According to PBEsol, HfCo2Ga [Fm-3m] has a net spin moment of 0.2 μB per atom. Experiment gives it a saturation moment per atom of 0.15 μB.
According to r2SCAN+rVV10, LaCo3Pd2 [Cmmm] (-3% uniaxial strain along [010], other dimensions held) has a net spin moment of 0.8 μB per atom.
According to LDA+U, DyAu3Ga2 [P6/mmm] (remark: doubtful: the cells may be in different spin or electronic states, so their differences needn't come from the stated change) has a net spin moment of 0.9 μB per atom.
According to mTASK, Mn2As [P4/nmm] has a net spin moment of 2.8 μB per atom.
According to WC, MnPd2 [C2/m] (remark: not the ground state) has a net spin moment of 1.5 μB per atom.
According to r²SCAN, Sr2MnSnO6 [I4/m] (+2.4% biaxial strain in the (001) plane, other dimensions held) has a net spin moment of 0.3 μB per atom.
At the r²SCAN level, Ba2ErPO6 [Fm-3m] (+1.6% uniaxial strain along [110]) shows a net spin moment of 0.3 μB per atom.
At the PBEsol level, Ta2FeCoPt4 [Cmmm] shows a net spin moment of 0.4 μB per atom.